hexagonal manganese(II) telluride (MnTe) (P63/mmc) by HSE06 (remark: not the ground state) -> net magnetic moment μ 2.28 μB per atom
Heusler Co2FeSi, +2.25% biaxial (001) strain at constant perpendicular cell length by HSE06 -> net magnetic moment μ 1.50 μB per atom [observed: unstrained Co2FeSi (Heusler L2_1, Fm-3m): saturation moment per atom 1.5 μB (low temperature magnetometry)]
NiAgC4N4 (Cmcm) by LDA -> net magnetic moment μ 0.00 μB per atom
monoclinic VW2S4 (C2/m) by r²SCAN+D3(BJ) -> net magnetic moment μ 0.41 μB per atom
GdScO3 (Pnma), +2% uniaxial strain along [100] by HSE06 -> net magnetic moment μ 1.40 μB per atom
cubic Ba2RuZnO6 (Fm-3m), uniaxial [111] strain of -2% by PBEsol (remark: not the ground state) -> net magnetic moment μ 0.20 μB per atom
Pb2CrSbO6 (C2/m) by r2SCAN -> net magnetic moment μ 0.30 μB per atom
monoclinic Co2Fe (C2/c) by HSE06 -> net magnetic moment μ 2.34 μB per atom
PtMn (Pm-3m) by r²SCAN+SOC (remark: not the ground state) -> net magnetic moment μ 2.31 μB per atom
rhombohedral MnNi4Ga3 (R-3m) by HSE03 -> net magnetic moment μ 0.61 μB per atom
Mn5Si (Cmmm), at 4 GPa by PBEsol -> net magnetic moment μ 0.49 μB per atom
Gd3HfO (P-4m2) by LDA (VWN) -> net magnetic moment μ 0.00 μB per atom
tetragonal YCr2Ga2C (P4/mmm) by rSCAN -> net magnetic moment μ 0.56 μB per atom
rhombohedral YCrF6 (R-3) by PBEsol+U -> net magnetic moment μ 0.38 μB per atom
tetragonal Ti3Co2Cu (P4/mmm) by PBEsol -> net magnetic moment μ 0.11 μB per atom
LaMn2Ge2 (Fmmm) by PBEsol -> net magnetic moment μ 0.75 μB per atom [observed: LaMn2Ge2 (I4/mmm): saturation moment per atom 0.624 μB (single crystal, 10 K, SQUID magnetometry)]
PrScPt2Zn (F222) by PBEsol+SOC -> net magnetic moment μ 0.47 μB per atom
cubic CrPd3 (Pm-3m), in the unit cell of CrRh3 by r2SCAN -> net magnetic moment μ 0.73 μB per atom
orthorhombic Eu4AgAs (Cmmm) by HSE06+D3(BJ) -> net magnetic moment μ 4.96 μB per atom
YRhCoP2 (I-4m2) by r2SCAN (remark: not the ground state) -> net magnetic moment μ 0.28 μB per atom
trigonal vanadium(II) bromide (VBr2) (P-3m1) by rVV10 -> net magnetic moment μ 1.00 μB per atom
L10 CoPt, uniaxial [001] strain of -2% by TM -> net magnetic moment μ 1.14 μB per atom [observed: unstrained CoPt (P4/mmm): net moment 1.2 μB/atom]
cubic RuCo2Ga (Fm-3m), in the unit cell of FeCo2Ga by SOGGA -> net magnetic moment μ 0.94 μB per atom
rhombohedral NiCrF6 (R-3) by r²SCAN+rVV10 -> net magnetic moment μ 0.00 μB per atom